DFT results

Q: What does LDA give for Zn₄Ta₂O₉ [P3̄c1, trigonal] (+3% biaxial strain in the (10-10) plane)?
A: The electron effective mass is 0.46 electron masses.

Task: estimate the PBE0@PBE result for Cd6SeSTe4 [P3].
Answer: calculated smallest direct gap 1.820 eV

Q: What does PET-OMat-S (machine-learned potential) give for Ni₂SeS [P6̄m2, hexagonal] (remark: without LO-TO splitting)?
A: The highest zone-center phonon is 224 cm⁻¹.

Q: What does PBE give for Zr₆Mn₇Al₁₆ [Fm3̄m, cubic]?
A: The volume is 16.1 Å³ per atom.

Q: What does PBE give for Sr2MgWO6 [I4/m] (-1.2% biaxial strain in the (001) plane)?
A: The calculated band gap is 3.04 eV.
As measured, unstrained Sr2MgWO6 (I4/m) has an optical gap of 3.6 eV (onset of absorption, approximate).

Q: What does PW91 give for PbCdF4 [P4/mmm] (-1.5% uniaxial strain along [110])?
A: The electron effective mass is 0.50 electron masses.

Task: estimate the PBE result for RuCo [Cmmm, orthorhombic].
Answer: magnetic moment 1.17 μB per atom

Task: estimate the LDA result for rock-salt PbSe (started as Pnma) (remark: doubtful: it includes the strain energy of another functional's geometry).
Answer: energy relative to the rocksalt structure 2.53 meV/atom

Q: What does PBE give for Pb4Sn2S4TeSe [Amm2] (+1% biaxial strain in the (001) plane, other dimensions held)?
A: The hole mass (harmonic mean over directions) is 0.680 m_e, the energy relative to the unstrained cell is 1.878 meV/atom and the mean in-plane stress, positive in tension is 0.991 GPa.

Task: estimate the rev-vdW-DF2 result for MnPS₃ [C2/m, monoclinic] (+1.5% biaxial strain in the (001) plane).
Answer: largest spin moment on one atom 4.182 μB, energy relative to the unstrained cell 3.350 meV/atom and mean in-plane stress, positive in tension 1.877 GPa
Experimentally, unstrained MnPS3 (monoclinic layered, antiferromagnetic, C2/m) has an ordered moment of 4.43 μB (for Mn, neutron powder diffraction).

Task: estimate the PBE result for K2Ge2Si2O7 [P-3m1].
Answer: volume 15.6 Å³ per atom

Q: What does PBE give for In₂Ga₃PSb₄ [R3m, rhombohedral] (-3% biaxial strain in the (10-10) plane)?
A: The volume is 29.5 Å³ per atom.

Q: What does PET-OMat-S (machine-learned potential) give for Zr₂Nb₂WC₅ [R3̄m, rhombohedral]?
A: The elastic constant C44 is 188.5 GPa, the Poisson's ratio (Hill average) is 0.244, the longitudinal speed of sound in a polycrystal is 7.472 km/s, the transverse speed of sound in a polycrystal is 4.349 km/s and the elastic Debye temperature is 630.5 K.

Task: estimate the PBEsol result for BAlP₂ [P4̄m2, tetragonal].
Answer: volume 15.7 Å³ per atom

Q: What does rSCAN give for Hf2Zr3N5 [I4/mmm]?
A: The density of states within about 0.2 eV of the Fermi level is 0.309 states/eV per atom.

Q: What does r²SCAN give for LaZnSbSe [P4/nmm, tetragonal]?
A: The calculated band gap is 0.00 eV.